DFT results

rhombohedral Cs2PbS2O8 in No. 166
functional: PBEsol
remark: without LO-TO splitting
ω_max(Γ): 1133 cm-1

CdMgS2 in Pmn21, -2.4% uniaxial strain along [001]
functional: PBEsol
remark: without LO-TO splitting
ω_max(Γ): 348 cm-1

monoclinic Ga3GeCN3 in No. 6
functional: AM05
remark: doubtful: it includes the strain energy of another functional's geometry
E_f: -0.35 eV atom⁻¹

cubic ScPtCuZn in No. 216
functional: PBEsol
density of electronic states g(E) within roughly 0.2 eV on either side of the Fermi level: 0.496 states/eV per atom
average electron speed at the Fermi level: 6.428 10⁵ m/s
G_VRH: 27.78 GPa
isotropic Young's modulus in the Voigt–Reuss–Hill (VRH) scheme: 78.19 GPa
Poisson's ratio (Hill): 0.407

orthorhombic In3Ga3As2Sb4 in No. 25
functional: PBEsol
Θ_D (elastic): 230.3 K

orthorhombic ScFeO3 in No. 38
functional: HSE06
remark: not the ground state
atomic volume: 12.8 Å^3/atom

orthorhombic V2Fe in No. 63, constrained to the Ti2Fe lattice
functional: optB88-vdW
density of electronic states g(E) within roughly 0.2 eV on either side of the Fermi level: 1.200 states/eV per atom
DOS spin polarization near E_F: 38.65 %
maximum atom-resolved spin moment: 1.056 Bohr magnetons

TiCrSi3C5 in P3m1
functional: HSE06
net spin moment: 0.20 μ_B/atom

monoclinic HfZr3Ga4 in No. 8
functional: HSE06
calculated band gap: 0.00 eV

orthorhombic Sr2CdAsSb in No. 36, +0.5% isotropic strain within the (010) plane
functional: PET-OMat-S (machine-learned potential)
remark: without LO-TO splitting
ω_max(Γ): 156 cm-1

hexagonal Ti2PtPdGa2 in No. 187
functional: PBEsol
E_f: -0.78 eV atom⁻¹

monoclinic SrCaMgS3 in No. 15
functional: PBEsol
m_h* (harmonic average over directions): 0.507 mₑ
G_VRH: 37.93 GPa
isotropic Young's modulus in the Voigt–Reuss–Hill (VRH) scheme: 94.28 GPa
Poisson's ratio (Hill): 0.243
polycrystalline P-wave velocity: 6.005 km/s

hexagonal BaMgCd in No. 187
functional: BLYP
remark: doubtful: it relaxed to a cell whose proportions differ from the given one's by over 8%
density of electronic states g(E) within roughly 0.2 eV on either side of the Fermi level: 0.909 states/eV per atom
average electron speed at the Fermi level: 4.300 10⁵ m/s

tetragonal PtAl4Si in No. 123
functional: HSE06
E_f: -0.54 eV atom⁻¹

monoclinic In3GaN3Sb in No. 8
functional: SevenNet-0 (machine-learned potential)
E_f: 0.15 eV atom⁻¹

hexagonal SiGe in No. 187, under +3.6% shear between [0001] and [11-20]
functional: PET-OMat-S (machine-learned potential)
remark: without LO-TO splitting
ω_max(Γ): 447 cm-1
lab value: Si0.5Ge0.5 (diamond-type random alloy, Fd-3m): highest zone-centre phonon = 490 cm⁻¹ (film, 300 K, Raman scattering)

LaNi2PC in Cmcm
functional: HSE06
minimum optical phonon frequency ω_min at the Γ point (imaginary modes negative): 104.3 cm-1

monoclinic PoSe2 in No. 12
functional: r2SCAN+D3(BJ)
remark: without LO-TO splitting
ω_max(Γ): 208 cm-1

cubic spinel ZnGa2O4
functional: B1WC
calculated smallest direct gap: 4.290 eV

Mg2HfO4 in Fd-3m, at 4 GPa
functional: r2SCAN
atomic volume: 11.0 Å^3/atom

Nb2MoAlC2 in P63mc
functional: N12
density of electronic states g(E) within roughly 0.4 eV on either side of the Fermi level: 0.406 states/eV per atom

tetragonal ZrRuCu2 in No. 123
functional: PET-OMat-S (machine-learned potential)
remark: without LO-TO splitting
ω_max(Γ): 229 cm-1

AgTlTe in P-6m2
functional: LDA
remark: doubtful: it includes the strain energy of another functional's geometry
total-energy difference E − E_Pnma: 57.25 meV per atom

rhombohedral ScInN2 in No. 160
functional: PBEsol
E_f: -0.88 eV atom⁻¹